Within SG4, Pb2S3Sn in Immm ((010) in-plane biaxial strain of +0.5%) is found to have a volume per atom of 25.0 Å³/atom. NaGaIn2Br6 in R-3 was studied in DFT-r2SCAN, where its volume per atom equals 31.0 Å³/atom. Within DFT-HSE06, AgAuIn2O4 in P-6m2 (at 4 GPa) is found to have a volume per atom of 14.3 Å³/atom. Within PET-MAD-S 1.6 (machine-learned potential), BiCuFSr in P4/nmm is found to have a volume per atom of 21.8 Å³/atom. AuInSn in F-43m was studied in HSEsol, where its volume per atom equals 23.6 Å³/atom. Within r2SCAN+SOC, Cu6IrPt in P4/mmm is found to have a volume per atom of 12.4 Å³/atom. Within DFT-PBEsol, Cu2MgPbTe4 in I-42m is found to have a volume per atom of 30.1 Å³/atom. Within optB88-vdW, CsS3Si in P-1 (under uniaxial strain of +1.5% in the [100] direction) is found to have a volume per atom of 28.3 Å³/atom. SrLaPSe in R3m (-0.8% biaxial strain in the (0001) plane) was studied in DFT-PBEsol, where its volume per atom equals 28.1 Å³/atom. ordered Mg0.5Zn0.5S in I-42d was studied in DFT-r2SCAN, where its volume per atom equals 21.1 Å³/atom. MoNi5 in Cmmm was studied in DFT-PBEsol, where its volume per atom equals 11.1 Å³/atom. Ni3Pb in Pm-3m was studied in HISS, where its volume per atom equals 13.0 Å³/atom. Within rigid-ion Morse (force field), Ca2O4Sn in Pbam (at 9 GPa) is found to have a volume per atom of 12.4 Å³/atom. As measured, Ca2O4Sn (Pbam) at ambient pressure has a volume of 13.02 Å³/atom (diffraction). Within HISS, CGe3Pb2Si2 in Cm is found to have a volume per atom of 22.1 Å³/atom. Within PET-MAD-S 1.6 (machine-learned potential), ordered In0.8Al0.2N in I-4m2 is found to have a volume per atom of 14.4 Å³/atom. CrO2Sb2Te3 in I4/mmm was studied in SevenNet-0 (machine-learned potential), where its volume per atom equals 22.1 Å³/atom.